Simulation summary

crystal & space group & system & functional & remark & result & lab value \\
\hline
RbSrH2F & P4/mmm & - & PET-MAD-S 1.6 (machine-learned potential) & - & atomic volume 21.7 Å³ per atom & - \\
2H-Si & - & -1.5% biaxial strain in the (10-10) plane & WC & - & atomic volume 19.6 Å³ per atom & unstrained Si (Fd-3m): volume 20.02 Å³/atom (diffraction) \\
SrAl$_2$P$_2$ (strontium aluminum phosphide) & P6$_3$/mmc, No. 194 & - & PET-OMAD-S (machine-learned potential) & - & bulk modulus K 65 GPa & - \\
Nb2Al & P63/mmc & - & r²SCAN & - & ρ$_0$ × λ (∥ c) 12.81 10⁻¹⁶ Ω m² & - \\
CaMgZnWO$_6$ & R3, No. 146 & - & PET-OMAD-S (machine-learned potential) & - & bulk modulus K 137 GPa & - \\
intermetallic CaLaIn$_4$ & Imm2, No. 44 & - & PET-MAD-S 1.6 (machine-learned potential) & - & atomic volume 27.3 Å³ per atom & - \\
MgMnGe & P4/nmm & - & r2SCAN+rVV10 & - & net spin moment 1.16 μ_B/atom & - \\
rhombohedral perovskite KNbO$_3$ & - & +0.8% biaxial strain in the (11-20) plane & HSE06 & - & computed E$_g$ (direct) 4.637 eV & - \\
ZrNb$_3$CN$_3$ & Amm2, No. 38 & - & GGA-PBEsol & - & formation energy per atom -1.22 eV/atom & - \\
intermetallic ScZrGa$_4$ & F$\bar{4}$3m, No. 216 & - & r2SCAN-L & - & atomic volume 17.1 Å³ per atom & - \\
MgPtO$_3$ (magnesium platinum oxide) & Cmcm, No. 63 & - & GAM & - & m$_e$* 1.38 m_0 & - \\
intermetallic Hf$_2$ZrCu & P4/mmm, No. 123 & - & GGA-PBEsol & - & lowest ω$_{opt}$(Γ) (< 0 if imaginary) 79.53 cm⁻¹; ρ$_{ph}$(300 K) in the ab plane 34.12 μΩ·cm; ρ$_{ph}$(300 K) along c 69.79 μΩ·cm; electron-phonon coupling constant λ 0.422; electronic MFP λ$_e$ (T = 300 K) 4.008 nm & - \\
intermetallic FeCo$_2$In$_3$Ga & C2/m, No. 12 & - & r²SCAN & doubtful & atomic volume 16.5 Å³ per atom & - \\
intermetallic MgHfIrIn & F$\bar{4}$3m, No. 216 & - & r²SCAN & without LO-TO splitting & highest Γ-point phonon frequency 266 cm⁻¹ & - \\
Sr$_3$SeTe$_2$ & P$\bar{3}$m1, No. 164 & - & WC & - & computed energy gap 1.94 eV & - \\
AcBr$_2$I & Cmcm, No. 63 & - & r²SCAN & - & lattice parameter a 4.768 Å; b lattice parameter 12.32 Å; c lattice constant 9.509 Å; D$_{calc}$ 6.111 g cm⁻³; average nearest-neighbor distance 3.246 Å; minimum distance from Br to its nearest neighbors 3.187 Å & - \\
KSbF$_6$ & Fm$\bar{3}$m, No. 225 & - & PET-MAD-S 1.6 (machine-learned potential) & - & formation energy per atom -2.75 eV/atom & - \\
intermetallic Hf$_3$Sn & Pm$\bar{3}$m, No. 221 & - & HISS & - & lowest ω$_{opt}$(Γ) (< 0 if imaginary) 117.5 cm⁻¹ & - \\
KNa2Au3SbP & R3m & - & GGA-PBEsol & doubtful: the gap is so narrow that the bands may be crossed or inverted & computed E$_g$ (direct) 0.300 eV & - \\
ordered Ge$_{0.75}$Sn$_{0.25}$ & R$\bar{3}$m, No. 166 & - & PET-OMat-S (machine-learned potential) & - & atomic volume 27.0 Å³ per atom & - \\
RbMgSbI$_6$ & P312, No. 149 & - & BEEF-vdW & without LO-TO splitting & highest Γ-point phonon frequency 195 cm⁻¹ & - \\
Pt$_2$Ge (platinum germanide) & I4/mmm, No. 139 & - & LAK & doubtful: it includes the strain energy of another functional's geometry & formation energy per atom -0.45 eV/atom & - \\
SrRuO3 & I4/mcm & +1% uniaxial strain along [001] & MACE-MPA-0 (machine-learned potential) & - & ΔE vs. the undeformed cell 0.504 meV per atom; σ$_{uniaxial}$ (tensile > 0) 1.223 GPa & - \\
SrAuCuSi$_2$ (strontium gold copper silicide) & I$\bar{4}$m2, No. 119 & -1.6% uniaxial strain along [001] & GGA-PBEsol & - & atomic volume 18.0 Å³ per atom & - \\